{"formula": "tetragonal SrHfCuAs₂", "sg": "I-4m2, no. 119", "xc": "DFT-PBEsol", "lowest optical phonon at the zone centre (negative if imaginary) [cm⁻¹]": 68.72}
{"formula": "pyroxene-type BiGaO₃", "xc": "DFT (LDA)", "computed band gap [eV]": 1.88}
{"formula": "orthorhombic W₂SiGe", "sg": "Cmmm, no. 65", "xc": "DFT (LDA)", "density of states within about 0.2 eV of the Fermi level [states/eV per atom]": 0.655, "mean Fermi velocity [10⁵ m/s]": 6.703}
{"formula": "TiV2MoO6", "sg": "R3", "case": "-1.2% biaxial strain in the (11-20) plane", "xc": "DFT-PBEsol", "largest spin moment on one atom [μB]": 1.252, "energy relative to the unstrained cell [meV/atom]": 2.016, "mean in-plane stress, positive in tension [GPa]": -2.421}
{"formula": "trigonal HfNbPtS₆", "sg": "P3m1, no. 156", "xc": "r2SCAN+rVV10", "remark": "without LO-TO splitting", "highest zone-center phonon frequency [cm⁻¹]": 377}
{"formula": "Au", "sg": "Fm-3m", "case": "+1.5% uniaxial strain along [111]", "xc": "DFT (LDA)", "density of states within about 0.2 eV of the Fermi level [states/eV per atom]": 0.292, "mean Fermi velocity [10⁵ m/s]": 13.18, "Drude plasma energy (mean over directions) [eV]": 8.799, "Drude plasma energy (in the basal plane) [eV]": 8.828, "Drude plasma energy (along c) [eV]": 8.740, "resistivity times mean free path, ρλ (mean over directions) [10⁻¹⁶ Ω m²]": 8.520, "measured": "unstrained Au (Fm-3m): plasma energy 8.6 eV (Drude fit to optical data), plasma energy 9.01 eV (unscreened Drude value), plasma energy 8.45 eV (Drude fit to optical data)"}
{"formula": "monoclinic Ta₂WO₈", "sg": "Cm, no. 8", "case": "+2.25% biaxial strain in the (001) plane", "xc": "DFT-HSE06", "volume [Å³ per atom]": 14.2}
{"formula": "hexagonal HfScB₄", "sg": "P6/mmm, no. 191", "case": "1 + 1 superlattice", "xc": "DFT (LDA)", "density of states within about 0.4 eV of the Fermi level [states/eV per atom]": 0.222}
{"formula": "trigonal HfV₅", "sg": "P-3m1, no. 164", "xc": "DFT-PBEsol", "elastic constant C33 [GPa]": 211.8, "elastic constant C44 [GPa]": 56.23, "Drude plasma energy (mean over directions) [eV]": 4.333, "Drude plasma energy (in the basal plane) [eV]": 4.083, "Drude plasma energy (along c) [eV]": 4.793, "resistivity times mean free path, ρλ (mean over directions) [10⁻¹⁶ Ω m²]": 7.445}
{"formula": "tetragonal SrCa₂NSb", "sg": "P4/mmm, no. 123", "xc": "PET-OMAD-S+D3(BJ) (machine-learned potential)", "volume [Å³ per atom]": 22.8}
{"formula": "tetragonal BaRh₂Sb₂", "sg": "I4/mmm, no. 139", "xc": "DFT-HSE06", "volume [Å³ per atom]": 24.5}
{"formula": "tetragonal NiPtAl₂", "sg": "P4/mmm, no. 123", "xc": "MACE-MPA-0 (machine-learned potential)", "lowest optical phonon at the zone centre (negative if imaginary) [cm⁻¹]": 79.10}
{"formula": "MgAg2SbS4", "sg": "I-42m", "case": "on the lattice of MgCu2SbS4", "xc": "r2SCAN+SOC", "density of states within about 0.2 eV of the Fermi level [states/eV per atom]": 0.332}
{"formula": "monoclinic In₂Al₃GaAs₄P₂", "sg": "Cm, no. 8", "case": "at 4 GPa", "xc": "PET-OMat-S+D3(BJ) (machine-learned potential)", "remark": "without LO-TO splitting", "highest zone-center phonon frequency [cm⁻¹]": 420}
{"formula": "tetragonal MoNi₆Zn", "sg": "P4/mmm, no. 123", "xc": "MACE-MPA-0 (machine-learned potential)", "elastic constant C44 [GPa]": 118.4, "Poisson's ratio (Hill average)": 0.289, "longitudinal speed of sound in a polycrystal [km/s]": 5.901, "transverse speed of sound in a polycrystal [km/s]": 3.212, "elastic Debye temperature [K]": 470.5}
{"formula": "tetragonal LaCoNiAs₂", "sg": "I-4m2, no. 119", "case": "-1% uniaxial strain along [001]", "xc": "PBEsol+SOC", "density of states within about 0.2 eV of the Fermi level [states/eV per atom]": 0.865, "largest spin moment on one atom [μB]": 0.440, "largest orbital moment on one atom, in size [μB]": 0.058}
{"formula": "triclinic YBrCl₂", "sg": "P1, no. 1", "xc": "HSE06+BSE", "binding energy of the lowest direct exciton [eV]": 1.635, "energy of the lowest bright exciton [eV]": 4.156, "refractive index at 589 nm with excitons": 1.884}
{"formula": "ScVO4", "sg": "P2/c", "xc": "DFT-r2SCAN", "formation energy [eV per atom]": -3.12}
{"formula": "orthorhombic La₂HfZrGe₂", "sg": "Immm, no. 71", "xc": "PET-OMat-S (machine-learned potential)", "lowest optical phonon at the zone centre (negative if imaginary) [cm⁻¹]": 73.44}
{"formula": "trigonal Mg₆Pd₂Al", "sg": "P-3m1, no. 164", "xc": "PET-MAD-S 1.6 (machine-learned potential)", "remark": "without LO-TO splitting", "highest zone-center phonon frequency [cm⁻¹]": 336}
{"formula": "tetragonal Zr₂PdP₃", "sg": "P-4m2, no. 115", "xc": "DFT-HSE06", "remark": "without LO-TO splitting", "highest zone-center phonon frequency [cm⁻¹]": 330}
{"formula": "tetragonal TiRuPdGa", "sg": "I-4m2, no. 119", "xc": "PET-OMat-S (machine-learned potential)", "bulk modulus [GPa]": 182}
{"formula": "orthorhombic TaWMo₄", "sg": "Cmmm, no. 65", "case": "-1% biaxial strain in the (010) plane", "xc": "DFT-r2SCAN", "volume [Å³ per atom]": 15.8}
{"formula": "KBiO2", "sg": "C2/c", "xc": "DFT-r2SCAN", "lowest optical phonon at the zone centre (negative if imaginary) [cm⁻¹]": 65.76, "mean electronic relative permittivity": 3.944, "long-wavelength refractive index (mean over directions)": 1.986}
{"formula": "hexagonal Ni₃Sb", "sg": "P6₃/mmc, no. 194", "xc": "HSE12", "volume [Å³ per atom]": 12.4, "measured": "Ni3Sb (Pmmn): volume 13.02 Å³/atom (diffraction)"}
{"formula": "orthorhombic La₂Ga₂O₂Se₃S", "sg": "Pmc2₁, no. 26", "xc": "DFT-PBEsol", "static dielectric constant": 22.4}
{"formula": "orthorhombic MnCo₂Sn₃", "sg": "Cmmm, no. 65", "case": "+1% biaxial strain in the (100) plane", "xc": "DFT (LDA)", "net magnetic moment [μB per atom]": 0.55}
{"formula": "monoclinic Ta₃NbAs₄S₄", "sg": "Pm, no. 6", "xc": "DFT-HSE06", "computed band gap [eV]": 0.00}
{"formula": "orthorhombic Zn₅STe₄", "sg": "Imm2, no. 44", "xc": "DFT-PBEsol", "remark": "doubtful", "static dielectric constant": 11.5}
{"formula": "tetragonal CaPdZnGa₂", "sg": "I-4m2, no. 119", "xc": "optB88-vdW", "density of states within about 0.2 eV of the Fermi level [states/eV per atom]": 0.468}
{"formula": "Si7C", "sg": "Amm2", "case": "-3% biaxial strain in the (010) plane, other dimensions held", "xc": "MACE-MPA-0 (machine-learned potential)", "energy relative to the unstrained cell [meV/atom]": 18.03, "mean in-plane stress, positive in tension [GPa]": -5.725}
{"formula": "monoclinic Na₂YBiO₄", "sg": "P2/m, no. 10", "xc": "DFT-r2SCAN", "remark": "without LO-TO splitting", "highest zone-center phonon frequency [cm⁻¹]": 481}